DFT results

Formula  Space group  Case  Theory  Remark  Result  lab value
calcium diantimonide(010)  P21/m, No. 11  film thickness 10.7 Å  DFT (PBE)  -  density of states within about 0.2 eV of the Fermi level 0.616 states/eV per atom  -
wurtzite GeC  P63mc  (10-10) surface, 14.0 Å film, hydrogen-capped  revTPSS  -  calculated band gap 2.43 eV  -
ordered In0.75Ga0.25Te  P-1, No. 2  zinc on the indium site (site 1 of 2), 1 out of 12  r2SCAN meta-GGA  -  lattice constant a 4.338 Å; lattice constant b 7.460 Å; lattice constant c 7.498 Å; mean distance from the doped site to its 6 nearest neighbours 2.958 Å; change in volume per atom -1.561 %  -
NiFe  R-3m, No. 166  -  DFT (PBEsol)  -  lattice constant a 2.474 Å; lattice constant c 12.20 Å; density 8.820 g/cm³; mean distance to the nearest neighbour 2.474 Å; shortest distance between two atoms 2.474 Å  NiFe (tetrataenite, P4/mmm): density 8.275 g/cm³ (calculated from cell)
NaCrSe2  R-3m, No. 166  magnesium on the sodium site, 1 out of 7  DFT-LDA  -  substitution energy 0.60 eV  -
BN  -  sheet  PBE0@PBE  -  ionization energy 7.00 eV  -
CdHgS2  P3m1  (11-20) surface, 6.2 Å film  DFT (PBEsol)  -  ionization energy 5.94 eV  -
Ge2Sb2S5  P-3m1, No. 164  sheet, layer count 2  rev-vdW-DF2  -  mean distance to the nearest neighbour 2.689 Å; height between the outermost atoms 28.25 Å; mean spacing of the layers 15.47 Å  -
ScCu2N2Cl  P-6m2, No. 187  neutral missing chlorine atom, 24-site supercell  r2SCAN meta-GGA  -  density of states within about 0.4 eV of the Fermi level 0.754 states/eV per atom  -
In6P5As  C222  neutral P vacancy (site 2 of 3), 24-atom cell, from the pure elements  PET-OMat-S (machine-learned potential)  -  formation energy 2.13 eV  -
Hf6CN5  P-3m1, No. 164  oxygen on the nitrogen site (site 1 of 3), 1 out of 15  MACE-MPA-0 (machine-learned potential)  -  substitution energy -1.42 eV  -
ordered Sb2S1.5Te1.5  P1, No. 1  bromine on the tellurium site (site 3 of 3), 1 out of 9  optB88-vdW  doubtful: it includes the strain energy of another functional's geometry  substitution energy -0.55 eV  -
Mg2Ag5  Immm  Au substituting for Mg, 25% Au  PW91  -  density of states within about 0.4 eV of the Fermi level 0.282 states/eV per atom  -
rutile vanadium(IV) oxide(001)  -  film thickness 5.6 Å  HSE06 hybrid DFT  -  magnetic moment 0.33 μB per atom  -
TaNb3  Fm-3m  (110) surface, 4.6 Å film  DFT (PBEsol)  -  surface energy 2.41 J/m²  -
Sc2YAlSi4O14  C2, No. 5  -  DFT (PBE)  doubtful: the cell and its end members may not have kept one structure  energy of mixing from ScYSi2O7 and ScAlSi2O7 in the C2 structure 24.11 meV/atom  -
ScInN2  P2/m  -  r2SCAN meta-GGA  doubtful: it includes the strain energy of another functional's geometry  formation energy -1.04 eV per atom  -
demicheleite-(I) (BiSI)  Pnma  -  HSE06@PBE  -  calculated smallest direct gap 2.468 eV  smallest direct gap 1.63 eV (room-temperature photoluminescence peak)
delta-hafnium(III) nitride(001)  -  film thickness 6.8 Å  r2SCAN meta-GGA  -  surface energy 1.61 J/m²  -
B3 magnesium monoxide  -  neutral missing oxygen atom, O-rich case, periodic cell with 32 atoms  SevenNet-0 (machine-learned potential)  -  formation energy 6.13 eV  -
ZrVSi(100)  P4/nmm, No. 129  film thickness 11.1 Å  DFT (PBEsol)  doubtful: it includes the strain energy of another functional's geometry  surface energy 2.69 J/m²  -
MoGeSi  Cmmm  (100) surface, 9.3 Å film  DFT (PBEsol)  -  density of states within about 0.2 eV of the Fermi level 0.569 states/eV per atom  -
Sn2Si4C3Ge3  Cm  -  DFT (PBE)  doubtful: it includes the strain energy of another functional's geometry  formation energy 0.48 eV per atom  -
In3Ga4AlN8  Pm, No. 6  carbon on the nitrogen site (site 4 of 8), 12.5% C-doped  r2SCAN meta-GGA  doubtful  net spin moment of the cell 0.268 μB; largest spin moment on one atom 0.095 μB  -
β-GaS  P63/mmc  sheet, 2 layers  PBE+D4  -  cleavage energy 0.36 J/m²  -
Pb10S8TeSe  P-1, No. 2  -  r2SCAN meta-GGA  doubtful  hole mass (harmonic mean over directions) 0.164 m_e  -
Ti2AlN3  P-1  neutral N vacancy (site 3 of 4), 36-atom cell  DFT (PBE)  -  density of states within about 0.4 eV of the Fermi level 0.284 states/eV per atom  -
ordered Sn0.4Ge0.6(100)  C2/m, No. 12  18.7 Å thick hydrogen-passivated film  vdW-DF-C09  -  calculated band gap 0.00 eV  -
Hf2TiCN2  P3m1, No. 156  germanium on the carbon site, 1 out of 4  r2SCAN meta-GGA  -  substitution energy 4.09 eV  -
La2ScTiO6  I4/m, No. 87  -  MACE-MPA-0 (machine-learned potential)  -  volume 12.8 Å³ per atom  -
SiC  P-6m2  (11-20) surface, 6.2 Å film  DFT (PBEsol)  -  ionization energy 5.17 eV  SiC (phase not stated): ionisation energy 6.5 eV (approximate value)
PdTe2  P-3m1  (11-20) surface, 8.1 Å film  DFT (PBEsol)  doubtful  density of states within about 0.2 eV of the Fermi level 0.547 states/eV per atom  -